Experiment gives ZrGeO4 (I41/a) a bulk modulus of 238 GPa (high-pressure angle-dispersive powder X-ray diffraction). We ran a learned potential, Reuss's bound at 300 K, on a structure that the potential relaxed and DFT didn't on scheelite-type zirconium germanate and found that its bulk modulus in the Reuss approximation at 300 K computed with a machine-learned force field is 232.4 GPa. We ran a learned potential, Reuss's bound at 300 K, on a structure that the potential relaxed and DFT didn't on tetragonal TaNi3 and found that its bulk modulus in the Reuss approximation at 300 K computed with a machine-learned force field is 216.0 GPa. We ran a learned potential, Reuss's bound at 300 K, on a structure that the potential relaxed and DFT didn't on Ti2PdCu2 (P4/nmm) and found that its bulk modulus in the Reuss approximation at 300 K computed with a machine-learned force field is 144.3 GPa. When antiperovskite Sc3InN (Pm-3m) is calculated with a learned potential, Reuss's bound at 300 K, on a structure that the potential relaxed and DFT didn't, the bulk modulus in the Reuss approximation at 300 K computed with a machine-learned force field is 113.6 GPa. When half-Heusler ZrIrAs is calculated with a learned potential, Reuss's bound at 300 K, on a structure that the potential relaxed and DFT didn't, the bulk modulus in the Reuss approximation at 300 K computed with a machine-learned force field is 175.9 GPa. We ran a learned potential, Reuss's bound at 300 K, on a structure that the potential relaxed and DFT didn't on YMO (P6_3cm) and found that its bulk modulus in the Reuss approximation at 300 K computed with a machine-learned force field is 162.3 GPa. When Zr2TiN2 (C2/m) is calculated with a learned potential, Reuss's bound at 300 K, on a structure that the potential relaxed and DFT didn't, the bulk modulus in the Reuss approximation at 300 K computed with a machine-learned force field is 203.0 GPa. When Sr12Zn2Co6O25 (C2/m) is calculated with a learned potential, Reuss's bound at 300 K, on a structure that the potential relaxed and DFT didn't, the bulk modulus in the Reuss approximation at 300 K computed with a machine-learned force field is 107.2 GPa.